Benchmark for C7H8CuIN2O2 (P-1)

Volume
- lab: 11.41 Å³/atom (296 K, diffraction)
- calculated, r²SCAN+rVV10: 10.6 Å³/atom